Simulation summary

CoRh2O4 [Fd-3m], +2% biaxial strain in the (001) plane / MACE-MPA-0 (machine-learned potential) / ΔE vs. the undeformed cell 4.871 meV per atom / avg. in-plane stress (+ = tension) 3.497 GPa
Si3C2 [Imm2, no. 44], at 20 gigapascals / DFT-PBE / mean density of states in a window of roughly ±0.2 eV centred on E_F 0.161 states/eV per atom
anatase TiO2 [I4_1/amd, no. 141], (001) in-plane biaxial strain of +2.4% / GFN1-xTB (tight binding) / mean atomic volume 10.3 A^3/atom [experiment: unstrained TiO2 (I41/amd): volume = 11.36 Å³/atom (diffraction)]
HfSnGe2O8 [Cmm2], +2.4% biaxial strain in the (010) plane, other dimensions held / DFT (LDA) / m_e* 0.23 mₑ
ZnGeTi2O6 [R3, no. 146] / DFT-PBE / mean atomic volume 11.4 A^3/atom
HfTi3O8 [C2/m, no. 12], uniaxial [010] strain of +1.5% / DFT-PBEsol / directionally averaged hole effective mass (harmonic mean) 2.210 mₑ / ΔE vs. the undeformed cell 2.728 meV per atom / applied uniaxial stress (σ > 0 for tension) 5.492 GPa
La8Se [P-62m, no. 189] / DFT-PBEsol / formation energy -0.37 eV/atom
Cs2FI [R-3m], at 6 GPa / DFT-PBE / relative volume change -22.78 %
Sn7C3Ge4 [R3m, no. 160] / PET-MAD-S 1.6 (machine-learned potential) (remark: without LO-TO splitting) / top zone-centre optical mode 590 1/cm
AgCuCl2 [R-3m, no. 166] / PET-OMat-S (machine-learned potential) / formation energy -0.46 eV/atom
AuInAsI [P3m1] / PBE+D3(BJ) / cell parameter a 4.246 Å / c 7.502 Å / mass per unit volume 7.283 g/cc / mean NN distance 2.724 Å
rock salt SrS [Fm-3m, no. 225], at 1.5 gigapascals / GW (G0W0 from PBE) / calculated E_g (direct) 4.534 eV [experiment: SrS (NaCl structure, Fm-3m) at ambient pressure: smallest direct gap = 4.83 eV (2 K, at X)]
MgSnN2 [P3m1, no. 156], -3% biaxial strain in (0001), no Poisson relaxation / DFT-PBE / lowest zone-center optical phonon frequency (negative if imaginary) 115.4 1/cm
CsCl-type ZrCu / EAM (force field) / mean atomic volume 16.2 A^3/atom
Ru6Rh7Co [P3m1, no. 156] / MACE-MPA-0 (machine-learned potential) / lowest zone-center optical phonon frequency (negative if imaginary) 34.14 1/cm
Ge7Se6Te [C2/m, no. 12] / MACE-MPA-0 (machine-learned potential) / lowest zone-center optical phonon frequency (negative if imaginary) -44.88 1/cm
ZnSnN2 [R3m, no. 160] / DFT-PBEsol / lowest zone-center optical phonon frequency (negative if imaginary) 91.33 1/cm
NaLiTa2O6 [R3, no. 146], uniaxial [11-20] strain of -4.5% / DFT-PBE / c 14.08 Å / mass per unit volume 7.107 g/cc / mean NN distance 1.971 Å / smallest first-neighbour distance of oxygen 1.904 Å / maximum distance from O to its first-shell neighbors 2.275 Å / average strain perpendicular to the loading direction 1.055 %
VSn2S6 [P-3m1, no. 164], at 1 gigapascals / HSEsol / highest spin moment of any atom 1.201 μ_B
YSiGeNbO8 [I-4m2, no. 119] / HSE06+D3(BJ) / calculated band gap E_g 4.64 eV
Ga4As3Bi [P-4m2, no. 115] / SevenNet-l3i5 (machine-learned potential) / formation energy -0.22 eV/atom
CdGePAs [R3m, no. 160], uniaxial [0001] strain of -2% / PET-OMAD-S (machine-learned potential) / ΔE vs. the undeformed cell 2.387 meV per atom / applied uniaxial stress (σ > 0 for tension) -1.563 GPa
Tl2N2O3S3 [Pm, no. 6] / DFT-PBEsol / formation energy -0.15 eV/atom
2H-GaAs, uniaxial [1-100] strain of -0.8% / DFT-PBEsol / ΔE vs. the undeformed cell 0.537 meV per atom / applied uniaxial stress (σ > 0 for tension) -0.894 GPa
TaWCN [Cm, no. 8], uniaxial [010] strain of +4.5% / DFT-PBE / calculated band gap E_g 0.00 eV
Ti3B2Si [P6_3/mmc, no. 194] / DFT-PBE / mass per unit volume 4.067 g/cc / mean NN distance 2.299 Å / cell parameter a 3.146 Å / c 18.42 Å / mean distance between the boron site and the 6 closest atoms 2.235 Å
orthorhombic RuB2 / DFT-PBE / mean density of states in a window of roughly ±0.2 eV centred on E_F 0.221 states/eV per atom
half-Heusler MgAuSn, at 6 gigapascals / DFT-PBEsol / mean density of states in a window of roughly ±0.2 eV centred on E_F 0.322 states/eV per atom / Fermi-surface average of v_F 10.54 10⁵ m/s
Cd3Sn5O8 [Imm2, no. 44] / PBE+D3(BJ) (remark: doubtful: the gap is so narrow that the bands may be inverted) / directionally averaged hole effective mass (harmonic mean) 0.462 mₑ
InAl2N3 [I-4m2, no. 119] / DFT-PBEsol / calculated band gap E_g 1.72 eV
wurtzite BeTe, +1.5% axial strain along [11-20] at fixed cross-section / SCAN / ΔE vs. the undeformed cell 1.843 meV per atom / applied uniaxial stress (σ > 0 for tension) 1.744 GPa
Pb2RuSnO6 [P4/mmm] / DFT-PBE / mean atomic volume 13.4 A^3/atom